[HSE06 hybrid DFT] tetragonal Ba3Sc2Te2O12 in P-4m2: computed bandgap energy = 4.55 eV
[r2SCAN meta-GGA] Ti3BN in P21/m: computed bandgap energy = 0.00 eV
[r2SCAN+rVV10] In23MoSe30S6 in Cm: computed bandgap energy = 0.61 eV
[r2SCAN+rVV10] rhombohedral RaB2O4 in R-3: computed bandgap energy = 4.56 eV
[r2SCAN meta-GGA] PaNTe in P4/nmm: computed bandgap energy = 0.41 eV
[HSE06 hybrid DFT] orthorhombic Rb4(SO4)Te in Pmc21: computed bandgap energy = 3.14 eV
[HSE06 hybrid DFT] monoclinic Se3S in C2: computed bandgap energy = 1.85 eV
[r2SCAN+U+rVV10] triclinic Mo9O23F8 in P1: computed bandgap energy = 2.00 eV
[HSE06 hybrid DFT] half-Heusler TiIrSb: computed bandgap energy = 1.70 eV [observed: optical gap = 2.4 eV (diffuse reflectance)]
[HSE06 hybrid DFT] rhombohedral Ga2GeSiTe2 in R3m: computed bandgap energy = 1.05 eV
[an optimally tuned hybrid with spin-orbit coupling] Ba3Sr3Be2O8 in R32: computed bandgap energy = 5.43 eV
[DD-r2SCANH with spin-orbit coupling] tetragonal Ge5Te2S8 in I-4: computed bandgap energy = 2.76 eV